Computed values

In the lab, unstrained Rb2PbO3 (Cmc21) shows a volume of 20.34 Å³/atom (diffraction). At the PBE level, Rb2PbO3 (space group Cmc21, #36) (-2% equibiaxial strain in (001)) shows a volume of 20.6 Å³/atom.
Experimentally, BN (F-43m) has a volume of 5.91 Å³/atom (diffraction). According to LDA, BN (space group F-43m) has a volume of 5.8 Å³/atom.